formula	symmetry	system	functional	remark	result	lab value
rhombohedral Co3PtCu	R3m	at a pressure of 10 GPa	r²SCAN	-	density of states within about 0.2 eV of the Fermi energy 0.684 states/eV per atom; degree of spin polarisation around E_F -60.34 %; largest atomic spin magnetic moment 1.945 Bohr magnetons	-
tetragonal NpS2	P4/nmm	-	PBEsol	-	density of states within about 0.2 eV of the Fermi energy 1.873 states/eV per atom; degree of spin polarisation around E_F 83.88 %; largest atomic spin magnetic moment 3.498 Bohr magnetons	-
monoclinic Pb2SiTeSe3	P21/m	-	PBEsol	-	cell volume per atom 27.7 Å^3/atom	-
Na2HgSnSe4	I-42m	-	PBEsol	-	density 5.703 g cm⁻³; mean nearest-neighbour (NN) spacing 2.737 Å; lattice parameter along the a axis 7.628 Å; cell parameter along the c axis 6.818 Å; mean bond length between the Na site and its 10 nearest neighbours 3.294 Å	-
trigonal Ta2MoSe4Te2	P3m1	ε_biax = +4.5% in the (0001) plane, all other strains zero	HSE06	-	density of states within about 0.2 eV of the Fermi energy 0.594 states/eV per atom	-
Rh2MnSe6	C2/m	-	PET-OMat-S (machine-learned potential)	-	cell volume per atom 18.9 Å^3/atom	-
orthorhombic Hf3NiO	Cmcm	-	r2SCAN+rVV10	doubtful: it includes the strain energy of another functional's geometry	formation enthalpy -1.40 eV atom⁻¹	-
orthorhombic Ta5TiGa2C2	Amm2	-	PBEsol	-	formation enthalpy -0.59 eV atom⁻¹	-
orthorhombic K2CuC2O6	Fdd2	-	PBEsol	-	cell volume per atom 14.1 Å^3/atom	volume = 14.11 Å³/atom (diffraction)
orthorhombic zinc germanium diphosphide	Aem2	-	sX-LDA	doubtful: it includes the strain energy of another functional's geometry	configurational energy (I-42d ordering taken as zero) 37.00 meV/atom	-
tetragonal Rb2CuCl3	I4/mmm	-	PBEsol	-	incompressibility 14 GPa	-
tetragonal Pd5PbAs	P4/mmm	-1.6% isotropic strain within the (001) plane	r²SCAN	-	cell volume per atom 16.6 Å^3/atom	-
tetragonal Fe5Pb	P4/mmm	-	r2SCAN+rVV10	-	cell volume per atom 14.1 Å^3/atom	-
trigonal ordered In0.75Al0.25P0.5As0.5	P3m1	-	r²SCAN	-	G_Hill 33.67 GPa; aggregate Young's modulus Y (VRH) 86.45 GPa; elastic stiffness constant C11 114.1 GPa; elastic stiffness constant C12 46.76 GPa; elastic stiffness constant C13 35.05 GPa	-
cubic beryllium telluride	F-43m	-	LDA	-	cell volume per atom 21.6 Å^3/atom	-
rhombohedral Ti3PtS8	R-3m	+4.5% isotropic strain within the (0001) plane	rev-vdW-DF2	-	E_strain 29.66 meV/atom; ⟨σ_∥⟩ (tension positive) 5.346 GPa	-